DFT results

* tetragonal NaBiZr2O6 in P4/mmm: DFT (PBEsol) (remark: doubtful) directionally averaged hole effective mass (harmonic mean) 1.645 m_0
* α-Si3N4 in P31c, -1.5% biaxial strain in the (11-20) plane, other dimensions held: DFT (PBEsol) (remark: doubtful) directionally averaged hole effective mass (harmonic mean) 1.317 m_0
* orthorhombic ordered Ag2S0.5Se0.5 in Amm2: DFT (PBE) directionally averaged hole effective mass (harmonic mean) 0.396 m_0, shear modulus (VRH average) 7.81 GPa, VRH-averaged elastic modulus E 21.17 GPa, Hill-averaged Poisson ratio 0.356, v_L (polycrystal) 2.345 km/s
* orthorhombic InGaAl4P6 in C222, uniaxially strained by +0.75% along [010]: DFT (PBEsol) directionally averaged hole effective mass (harmonic mean) 0.292 m_0, E_strained − E_unstrained 0.279 meV per atom, uniaxial stress (tension positive) 0.593 GPa
* WMoSTe3 in P3m1, +2% uniaxial strain along [11-20]: DFT-LDA (remark: doubtful: the gap is so narrow that the bands may be inverted) directionally averaged hole effective mass (harmonic mean) 0.968 m_0
* KLaHf2O6 in Amm2, at 8 GPa: DFT (PBEsol) (remark: doubtful) directionally averaged hole effective mass (harmonic mean) 1.264 m_0
* ilmenite-type manganese metagermanate in R-3, under 20 GPa pressure: r2SCAN meta-GGA directionally averaged hole effective mass (harmonic mean) 2.627 m_0, largest atomic spin magnetic moment 4.464 μB; vs observed: MnGeO3 (R-3) at ambient pressure: ordered moment 4.6 μB (for Mn, 4.2 K, time-of-flight neutron powder diffraction)
* rhombohedral LiYPCl in R3m, (0001)-plane biaxial strain: +0.75%: AM05 directionally averaged hole effective mass (harmonic mean) 1.682 m_0
* rhombohedral NaAuBr2 in R-3m: GLLB-SC (remark: doubtful) directionally averaged hole effective mass (harmonic mean) 1.103 m_0
* monoclinic ZrO2 in P21/c, -1.5% biaxial strain in the (001) plane: BLYP (remark: doubtful) directionally averaged hole effective mass (harmonic mean) 3.106 m_0
* In2Ga3AlAs6 in P1, -2.4% biaxial strain in the (001) plane: DFT (PBEsol) (remark: doubtful: it relaxed to a cell whose proportions differ from the given one's by over 8%) directionally averaged hole effective mass (harmonic mean) 0.070 m_0, E_strained − E_unstrained 13.63 meV per atom, mean in-plane stress (negative in compression) -3.784 GPa
* orthorhombic Al3B5N8 in Pmm2: DFT-LDA (remark: doubtful) directionally averaged hole effective mass (harmonic mean) 1.094 m_0
* orthorhombic Pb2Ti2N3F3 in Pmmm: r2SCAN meta-GGA (remark: doubtful: the gap is so narrow that the bands may be inverted) directionally averaged hole effective mass (harmonic mean) 0.318 m_0
* monoclinic ordered Ge1.5Si1.5N4 in C2, (010)-plane biaxial strain: -1.2%: PBE+D3(BJ) (remark: doubtful) directionally averaged hole effective mass (harmonic mean) 1.380 m_0
* monoclinic MgZn6O7 in Cm, (001)-plane biaxial strain: +1%: RPBE directionally averaged hole effective mass (harmonic mean) 0.612 m_0
* cubic Cs2NaInCl6 (cesium sodium indium chloride) in Fm-3m, (001)-plane biaxial strain: -1.6%: GLLB-SC (remark: doubtful) directionally averaged hole effective mass (harmonic mean) 1.787 m_0
* rhombohedral GaYO3 in R-3c: revPBE directionally averaged hole effective mass (harmonic mean) 1.203 m_0
* ScSbSeTe2 in P21/m: DFT (PBEsol) directionally averaged hole effective mass (harmonic mean) 0.504 m_0
* SnSe2 (tin(IV) selenide), 2D sheet: r2SCAN meta-GGA directionally averaged hole effective mass (harmonic mean) 0.367 m_0
* trigonal ZrSn3S2Se6 in P3m1: DFT-LDA directionally averaged hole effective mass (harmonic mean) 0.499 m_0
* Ga3AlSb2As2 in P-4m2: r2SCAN meta-GGA directionally averaged hole effective mass (harmonic mean) 0.119 m_0
* orthorhombic SnTiSi2O8 in Cmmm: r2SCAN meta-GGA directionally averaged hole effective mass (harmonic mean) 1.501 m_0, shear modulus (VRH average) 150.1 GPa, VRH-averaged elastic modulus E 378.6 GPa
* orthorhombic Ba3HfTi2O9 in Pmm2: r2SCAN meta-GGA (remark: doubtful) directionally averaged hole effective mass (harmonic mean) 1.303 m_0
* hexagonal ordered W0.5Mo0.5Se2 in P-6m2, (0001)-plane biaxial strain: +1.2%: GLLB-SC directionally averaged hole effective mass (harmonic mean) 0.844 m_0